Ag3NaS2 [Fd-3m, cubic], neutral Ag monovacancy (VAg), 24-atom host supercell, chemical potentials taken from the elemental phases by r²SCAN+D3(BJ) (remark: doubtful: it includes the strain energy of another functional's geometry) -> defect formation energy 1.0 eV
Ga3BN3P [P3m1], (11-20) surface, 4.8 Å film by GGA-PBEsol -> electron affinity χ 4.3 eV
TiZr2Mg [P4/mmm, tetragonal], neutral Zr on the Ti site (ZrTi), periodic cell with 36 atoms by GGA-PBEsol -> density of states within about 0.4 eV of the Fermi energy 0.931 states/eV per atom
WNb2HfN2 [P4mm, tetragonal] by SG4 -> density of states within about 0.4 eV of the Fermi energy 0.677 states/eV per atom
Pd3La2Ca [P4/mmm, tetragonal], Sr substituting for La (SrLa), 1 of 8 replaced by HSE -> substitution energy 0.4 eV
4H-ZnS [P6_3mc, hexagonal], Hg substituting for Zn (HgZn) (site 2 of 2), 1 of 16 replaced by r²SCAN -> computed largest eigenvalue gap in the neighborhood of the Fermi level 2.362 eV, computed energy separation between the highest filled and lowest empty states 2.362 eV; vs observed: undoped ZnS (4H, P63mc): band gap 3.85 eV
Co4Mn [I4/m, tetragonal] by PET-OMat-S (machine-learned potential) -> min. optical phonon freq. at Γ (imag. as negative) 169.5 1/cm
RuMo2Te4 [P-1, triclinic] by LDA (remark: doubtful: it includes the strain energy of another functional's geometry) -> formation energy -0.3 eV per atom
Au2La3Si4 [C2/m, monoclinic], (001) facet, t_film = 8.3 Å by v2-sregTM -> WF 3.9 eV
Al2Au4Sr3 [C2/m, monoclinic], (010) facet, t_film = 9.1 Å by r²SCAN+rVV10 -> density of states within about 0.2 eV of the Fermi energy 0.506 states/eV per atom
InKTe2 [I4/mcm, tetragonal] by r²SCAN+SOC -> mean atomic volume 35 Å^3/atom; vs observed: volume 33.78 Å³/atom (296 K, diffraction)
Ag5Au3 [I-4m2, tetragonal], (100) facet, t_film = 8.1 Å by GGA-PBEsol -> γ_surf 1.2 J m-2
Co5SrP2 [Immm, orthorhombic] by HSE -> formation energy 0.0 eV per atom
TlCdInBr6 [P312], (11-20) surface, 10.5 Å film by GGA-PBEsol -> computed minimum vertical band gap 2.768 eV
Zn6BeS4Te3 [Cm, monoclinic], Cd substituting for Zn (CdZn) (site 3 of 6), 1 of 12 replaced by r²SCAN -> unit cell dimension a 28.59 Å, unit cell dimension b 4.018 Å, length of lattice vector c 5.640 Å, mean dopant-site bond length (CN = 4) 2.646 Å, relative variation of the volume per atom 1.737 %
LiC2HO2 [P-1, triclinic], (010) facet, t_film = 14.1 Å by HSE -> computed minimum vertical band gap 4.799 eV